Computed values

Formula	Symmetry	System	lab value	Method	Remark	Result
Mg3Hf2Ta2S8	Cm	-	-	r²SCAN	-	cell volume per atom 18 Å3/atom
Ba4Fe3O10	Cmce	-	-	r²SCAN+U	-	formation energy per atom -2.3 eV per atom
Cr2O6Re	P42/mnm	-	ordered moment 1.63 μB (for Cr, 2 K, neutron powder diffraction)	r²SCAN+U	-	largest atomic magnetic moment 2.44 μ_B; saturation magnetization 0.88 T; ferromagnetic stabilization energy relative to the lowest competing magnetic order 7.1 meV per magnetic atom
F4LiO2Re	P-421m	-	-	r²SCAN+rVV10	-	formation energy per atom -2.5 eV per atom
Nb2Ru5TaTi2	R-3m	-	-	PBE	-	net spin moment 0.0 μB/atom
Y2Co15Cu2	R-3m	pair: Co Cu	-	PET-OMATPES, in a cluster expansion on structures that the potential relaxed and DFT didn't	-	ordering energy from an MLIP-based cluster expansion 2 meV/atom
Be2N2Zn	P63mc	-	-	PBEsol	-	net spin moment 0.0 μB/atom
V2OF5	P1	-	-	r²SCAN+rVV10	the magnetic order is undecided	largest atomic magnetic moment 1.34 μ_B; saturation magnetization 0.00 T; ferromagnetic stabilization energy relative to the lowest competing magnetic order -1 meV per magnetic atom